First-principles data

1. magnesium scandium sulfide thiospinel: PET-MAD-S 1.6 (machine-learned potential) volume per atom 21.6 Å³/atom [measured: volume 21.43 Å³/atom (diffraction)]
2. tetragonal WPd<sub>7</sub> (space group I4/mmm, tetragonal), pressure: 3 GPa: DFT-PBEsol volume per atom 14.4 Å³/atom
3. rhombohedral Y<sub>3</sub>TiO<sub>6</sub> (space group R3, rhombohedral): DFT-PBEsol formation energy from the elements -3.38 eV/atom
4. triclinic C<sub>10</sub>Br<sub>22</sub> (space group P-1, triclinic): HSE06+D3(BJ) (remark: doubtful: the cells may differ in a second way, such as a distortion that only some of them made, so their differences needn't come from the stated change) calculated energy band gap 0.00 eV
5. Y8InSb3Te4 (space group R-3m): MACE-MPA-0 (machine-learned potential) (remark: without LO-TO splitting) highest-frequency Γ mode without LO–TO splitting 161 cm^-1
6. rhombohedral Y<sub>3</sub>AsO<sub>6</sub> (space group R-3, rhombohedral): DFT-PBEsol volume per atom 14.1 Å³/atom
7. Ge2Si2C (space group Imm2): hybrid DFT (HSE06) density of states within about 0.2 eV of the Fermi energy 0.033 states/eV per atom
8. Sr3Fe3Si2SbO14 (space group P321), spins parallel: DFT-PBEsol unit-cell parameter a 8.301 Å, cell parameter along the c axis 5.147 Å, density ρ 4.500 g/cc, mean NN distance 1.852 Å [measured: Sr3Fe3Si2SbO14 (P321): a = 8.289, c = 5.144 Å (295 K, X-ray powder diffraction)]
9. rhombohedral Mg<sub>4</sub>Au<sub>3</sub>In (space group R-3m, rhombohedral): mBEEF formation energy from the elements -0.60 eV/atom
10. orthorhombic NaS<sub>2</sub>TaO<sub>7</sub> (space group Cmcm, orthorhombic): r²SCAN+D3(BJ) (remark: doubtful) average electron effective mass 3.36 m₀
11. monoclinic HfPt<sub>2</sub>Se<sub>6</sub> (space group C2/m, monoclinic): DFT (LDA) volume per atom 22.0 Å³/atom
12. tetragonal MgMnSe<sub>2</sub> (space group P-4m2, tetragonal), +1% biaxial strain parallel to (001): AM05 average electron effective mass 1.91 m₀